| compound | space group | system | method | remark | result | experimental value |
|---|---|---|---|---|---|---|
| rhombohedral SrCu4As2 | R-3m, No. 166 | Si-on-As substitution (SiAs), x_Si = 12.5% | DFT-r2SCAN | - | unit cell dimension a 4.150 Å; average bond length at the dopant site (10 nearest neighbors) 2.697 Å; relative change in mean atomic volume -0.136 % | - |
| triclinic Ba2SeS3 | P1, No. 1 | - | DFT-PBE | doubtful | average electron effective mass 0.30 m₀ | - |
| MgZn3S2Se2 | Fmm2 | - | DFT-PBEsol | - | crystallographic density D_x 4.254 g/cm3; avg. NN distance r_NN 2.376 Å; unit cell dimension a 7.854 Å; length of lattice vector b 7.910 Å; lattice parameter c 11.12 Å; mean interatomic distance between zinc and its 4 nearest neighbouring atoms 2.387 Å | - |
| orthorhombic Al3PAs2 | Imm2, No. 44 | neutral As antisite on the P site (AsP), vs. pure elements, 30 atoms/cell | SCAN | doubtful: it includes the strain energy of another functional's geometry | energy of formation 0.29 eV | - |
| (110)-oriented rock-salt ZrN surface | Fm-3m, No. 225 | thickness t = 13.0 Å | DFT-PBE | - | avg. NN distance r_NN 2.230 Å; distance between the top and bottom atomic planes of the slab 11.20 Å; minimum atomic pair distance r_min 2.161 Å | - |
| TiZnTe4 | P2/m | (100) surface, 11.8 Å film | DFT (LDA) | - | density of states within about 0.2 eV of the Fermi energy 0.529 states/eV per atom | - |
| In4GaP5 | Cm | Pb substituting for In (site 4 of 4), 1 in 12 | r2SCAN+rVV10 | doubtful | M_tot per cell 0.475 μB; highest spin magnetic moment among all atomic sites 0.070 μB | - |
| hexagonal InGaSSe | P-6m2, No. 187 | neutral vacant Se site (VSe), vs. pure elements, 32 atoms/cell | r2SCAN+D4 | doubtful: it includes the strain energy of another functional's geometry | energy of formation 2.02 eV | - |
| (100)-oriented orthorhombic Ti2VMoN2 surface | Imm2, No. 44 | thickness t = 8.0 Å | DFT-r2SCAN | - | work function Φ 3.54 eV | - |
| CsCl-type AlCo | - | - | DFT-PBEsol | - | unit cell dimension a 2.822 Å; crystallographic density D_x 6.349 g/cm3; avg. NN distance r_NN 2.444 Å; mean interatomic distance between aluminum and its 8 nearest neighbouring atoms 2.444 Å | a = 2.86 Å (CsCl type), density = 6.14 g/cm³ (B2, from lattice parameters) |
| monoclinic Mo2SeTe3 | P21/m, No. 11 | neutral vacant Se site (VSe), 24-atom host supercell | r2SCAN+D3(BJ) | - | density of states within about 0.4 eV of the Fermi energy 0.366 states/eV per atom | - |
| (10-10)-oriented hexagonal close-packed Al surface | - | thickness t = 4.9 Å | DFT-PBE | - | surface energy per unit area 0.73 J m-2 | Al (Fm-3m): mean surface energy = 1.1 J/m² (300 K, approximate) |
| KI | Fm-3m | (001) surface, 14.4 Å film | HSE06@PBE | - | computed min. direct gap 4.801 eV | bulk KI (Fm-3m): band gap = 6.3 eV (direct) |
| (110)-oriented orthorhombic CoPd2Ni surface | Pmm2, No. 25 | thickness t = 6.4 Å | MACE-MPA-0 (machine-learned potential) | - | surface energy per unit area 1.50 J m-2 | - |
| matlockite-type BaFI | P4/nmm | (100) surface, 6.9 Å film | HSE06@PBE | - | electron affinity (EA) 1.36 eV | - |
| rhombohedral InS | R3m, No. 160 | - | PBE+D3(BJ) | - | computed widest DOS gap near the Fermi level E_F 0.750 eV; computed gap between the highest occupied and lowest unoccupied levels 0.750 eV | InS (Pnnm): band gap = 1.9 eV (single crystal, 300 K, optical measurements) |
| Ca3Ag3P2As | P31m | - | DFT-PBEsol | - | computed gap between the highest occupied and lowest unoccupied levels 0.017 eV | - |
| triclinic Sn2S3Se | P1, No. 1 | - | r2SCAN+D3(BJ) | - | atomic volume 28.2 Å³/atom | - |
| orthorhombic Ga3AlAs2Sb2 | Pmm2, No. 25 | neutral vacant As site (VAs) (next to 2 Al and 2 Ga), vs. pure elements, 32 atoms/cell | DFT-PBE | - | energy of formation 3.03 eV | - |
| Cs4PF | Pmn21 | (100) surface, 5.7 Å film | DFT-PBEsol | doubtful | work function Φ 1.61 eV | - |
| tetragonal PtCuAl4 | P4/mmm, No. 123 | neutral interstitial H (H_i), vs. pure elements, 24 atoms/cell | DFT-PBEsol | - | energy of formation 0.31 eV | - |
| monoclinic Ga4Al2SbPAs4 | C2, No. 5 | - | DFT-PBEsol | - | atomic volume 23.2 Å³/atom | - |
| monoclinic Pb3ZrTi2O9 | Cm, No. 8 | - | r2SCANh | - | computed widest DOS gap near the Fermi level E_F 3.236 eV; computed gap between the highest occupied and lowest unoccupied levels 3.236 eV | - |
| (100)-oriented rutile MoO2 surface | - | thickness t = 11.7 Å | optB88-vdW | doubtful: it includes the strain energy of another functional's geometry | surface energy per unit area 1.61 J m-2 | - |
| monoclinic YCI | C2/m, No. 12 | isolated sheet, layer count 2 | DFT (LDA) | - | energy of cleavage 0.16 J m-2 | - |
| WSeTe | - | In substituting for W in a sheet, 1 in 12 | DFT-HSE06 | doubtful | M_tot per cell 1 μB | - |
| Bi2S3 | - | isolated sheet | LAK | - | IP 6.83 eV | - |
| orthorhombic Sc2GaN3 | Immm, No. 71 | S-on-N substitution (SN) (site 1 of 2), substituted fraction x = 1/15 | MACE-MPA-0 (machine-learned potential) | - | substitutional energy 0.66 eV | - |
| (010)-oriented monoclinic AgCuS2 surface | P21/c, No. 14 | thickness t = 9.3 Å | DFT-PBE | - | work function Φ 5.51 eV | - |
| (100)-oriented orthorhombic MgNiF4 surface | Cmmm, No. 65 | thickness t = 9.9 Å | DFT-PBE | - | highest spin magnetic moment among all atomic sites 1.665 μB | - |
| rhombohedral Si2GeSn | R3m, No. 160 | - | revPBE | doubtful: the gap is so narrow that the bands may be crossed or inverted | computed min. direct gap 0.120 eV | - |
| orthorhombic WMoIrCoCu4 | Amm2, No. 38 | - | DFT-r2SCAN | - | atomic volume 12.9 Å³/atom | - |